Computed values

NbCoAl (space group Cmcm) by DFT (PBEsol) => bulk elastic modulus 197 GPa
La5RhSb4 (space group P4/nmm) by r²SCAN+rVV10 => magnetic moment per atom 0.00 μ_B/atom
Na3Ru4O12 (space group P1) by r2SCAN meta-GGA => highest magnetic moment on any atom 1.26 Bohr magnetons, magnetic polarization J 0.00 T
HgAl2GeAs4 (space group I-42m) by r²SCAN+rVV10 => volume 23.7 Å3/atom
CuMo2O6 (space group P-1) by r2SCAN meta-GGA => E_f -1.79 eV per atom
Zr4Pt2C3 (space group P-3m1) by r2SCAN meta-GGA => bulk elastic modulus 194 GPa
Na14Li (space group P4_2/mnm), (201)-oriented surface by r2SCAN meta-GGA (remark: perhaps lowered by a distortion) => surface energy 0.25 J m⁻²
GdTa7O19 (space group P-6c2) by r2SCAN meta-GGA => mass density 8.60 g/cm³, decomposition energy ΔE_d (compound minus competing phases) -7 meV per atom, cohesive energy 7.41 eV per atom
HfPd5Sb2 (space group I4/mmm), (001)-oriented surface by r2SCAN meta-GGA => surface energy 0.13 J m⁻²
Zn2FeAl3O8 (space group R-3m) by r²SCAN+U => mass density 4.81 g/cm³, decomposition energy ΔE_d (compound minus competing phases) 10 meV per atom
Ag3BiSe4 (space group C2/m) by r²SCAN+rVV10 => magnetic moment per atom 0.00 μ_B/atom
Li4Pd2SnGe (space group R3m) by r²SCAN+rVV10 => E_f -0.55 eV per atom
BaCa7Mn15BeP16 (space group Cm) by r2SCAN meta-GGA => volume 19.7 Å3/atom
Na3Li12MgV15SiO48 (space group P1), no spin by r2SCAN meta-GGA => E_f -2.55 eV per atom
HfZr2N3 (space group P-3m1) by r2SCAN meta-GGA => E_f -1.92 eV per atom
LuYO2(O2) (space group Cm) by an optimally tuned hybrid with spin-orbit coupling => computed E_gap 7.11 eV
TaNb2Ni9 (space group I4/mmm), (110)-oriented surface, no spin by r2SCAN meta-GGA => surface energy 2.83 J m⁻²
CaCo2Ge2 (space group I4/mmm) by r2SCAN meta-GGA => computed E_gap 0.00 eV
Ba2CaWO6 (space group Fm-3m), (111) surface by r2SCAN meta-GGA => surface energy 1.18 J m⁻²
MgIr5Ag2 (space group P2/m) by r2SCAN meta-GGA => volume 14.9 Å3/atom
Hf6IrGa2 (space group I4/mcm) by r2SCAN meta-GGA => magnetic moment per atom 0.00 μ_B/atom
LaYMgO4 (space group Pnma) by HSE06 hybrid DFT => computed smallest valence-to-conduction band separation at the same k-point 3.79 eV, computed electronic band gap E_g with SOC included 3.78 eV
Ta4CN3 (space group P-6m2) by r2SCAN meta-GGA => volume 10.9 Å3/atom
Sc2TiO5 (space group C2/c) by HSE06 hybrid DFT => computed E_gap 4.66 eV
GeOsSe (space group P2_1/c) by r2SCAN meta-GGA => r2SCAN-calculated ε_inf 17.75
Be3B2N4 (space group P6_3mc), neutral boron vacancy by r2SCAN meta-GGA => M_tot(with vacancy) − M_tot(pristine) 3 Bohr magnetons
Mg5Zn2AlSbTe7 (space group Pmm2), carriers: holes by HSE06 with spin-orbit coupling where it matters, at 300 K => hole density-of-states effective mass (HSE06) 0.72 m_0
TaW2Pt (space group P4/nmm) by r2SCAN meta-GGA => mass density 18.97 g/cm³, cohesive energy 7.72 eV per atom, Fermi-level density of states 0.305 per eV per atom
In8Ga16AsN23 (space group Pm) by HSEsol => computed electronic band gap E_g with SOC included 1.76 eV, mass density 6.65 g/cm³, decomposition energy ΔE_d (compound minus competing phases) 70 meV per atom
KBa3CuTe4 (space group R3m) by HSE06 hybrid DFT => computed smallest valence-to-conduction band separation at the same k-point 1.72 eV, computed electronic band gap E_g with SOC included 1.49 eV
La6Ce3N10 (space group C2/m) by r2SCAN meta-GGA => elastic shear modulus 50 GPa, elastic modulus 132 GPa
KVO3 (space group Cm) by r2SCAN meta-GGA => volume 13.4 Å3/atom; vs experimental value: KVO3 (Pbcm): volume = 15.87 Å³/atom (diffraction)